Crystal & Space group & System & experiment & Theory & Remark & Result \\
\hline
Li$_4$CoCu$_7$Si$_4$ & P$\bar{4}$3m & - & - & r2SCAN & - & largest local moment 1.42 Bohr magnetons; magnetic polarization J 0.00 T; unsigned degree of spin polarisation at E$_F$ 0.0 %; lowest energy among non-FM spin configurations, referenced to FM -27 meV per magnetic atom \\
CrPdPt & P4mm & - & - & PBE & - & total magnetic moment per atom 0.0 μ_B/atom \\
Cu2MoI2Cl3 & Amm2 & - & - & r2SCAN+rVV10 & - & theoretical density 4.70 g/cm³; energy relative to competing phases 33 meV per atom; cohesive energy 3.33 eV/atom \\
Sc2FeBeSi & C2/m & - & - & r2SCAN & - & theoretical density 3.82 g/cm³; energy relative to competing phases 127 meV per atom; cohesive energy 4.64 eV/atom; D(E$_F$) 0.54 per eV per atom \\
Ru3Nb3Te8 & R3 & - & - & r2SCAN+rVV10 & - & ΔH$_f$ -0.4 eV/atom \\
CsPd3Bi5 & P6mm & - & - & r2SCAN & - & total magnetic moment per atom 0.0 μ_B/atom \\
cubic calcium hexafluorozirconate & Fm$\bar{3}$m & - & - & r2SCAN & - & rigidity modulus 24 GPa; E-modulus 64 GPa \\
LaFe$_3$CoB$_4$ & Pc & no spin & - & r2SCAN & - & rigidity modulus 142 GPa; E-modulus 352 GPa \\
LaBe$_2$ & P6/mmm & - & - & PBE & - & total magnetic moment per atom 0.0 μ_B/atom \\
K$_3$Cu$_8$S$_6$ & C2/m & - & - & r2SCAN & - & total magnetic moment per atom 0.0 μ_B/atom \\
Er6Y2Se7 & Fm-3m & - & - & r2SCAN & 4f moments left out & total magnetic moment per atom 0.0 μ_B/atom \\
SrPtO$_3$ & Cmcm & - & - & r2SCAN & - & theoretical density 8.82 g/cm³; energy relative to competing phases -11 meV per atom; cohesive energy 4.92 eV/atom \\
MnRhO3 & C2 & - & - & r2SCAN+U & - & theoretical density 6.53 g/cm³ \\
CaMg4CdN4 & P-3m1 & - & - & r2SCAN+rVV10 & - & ΔH$_f$ -0.7 eV/atom \\
RbMn4AsTe3 & Amm2 & - & - & r2SCAN+rVV10 & - & total magnetic moment per atom 0.0 μ_B/atom \\
Na$_3$BiO$_4$ & C2/m & - & Na3BiO4 (monoclinic, P2/c): band gap 2.61 eV (powder) & HSE06 & - & theoretical smallest direct band-gap energy E$_g$,dir 2.56 eV \\
SbI3 & Pnma & - & SbI3 (R-3): volume 42.20 Å³/atom (diffraction) & r2SCAN+rVV10 & - & volume per atom 42 Å^3/atom \\
PbMn(BO3)2 & R-3 & - & - & r2SCAN+U & - & theoretical energy gap 0.9 eV \\
Zn2(PO4)(OH) & P-1 & - & - & r2SCAN+D4 & - & total magnetic moment per atom 0.0 μ_B/atom \\
Ba$_2$Mn$_3$P$_2$O$_2$ & I4/mmm & - & - & r2SCAN+rVV10 & - & volume per atom 18 Å^3/atom \\
YAg$_2$BiSe$_4$ & R$\bar{3}$m & - & - & r2SCAN+rVV10 & - & theoretical density 7.16 g/cm³; cohesive energy 3.87 eV/atom \\
TiNb$_2$Sn & Ama2 & - & - & PBE & - & theoretical density 7.88 g/cm³; cohesive energy 5.81 eV/atom; D(E$_F$) 1.72 per eV per atom \\
Tl$_4$CaO$_3$ & R3m & - & - & r2SCAN+rVV10 & - & theoretical energy gap 1.2 eV \\
Rb$_2$AuP & Cmcm & - & - & HSE06 & - & theoretical energy gap 1.4 eV \\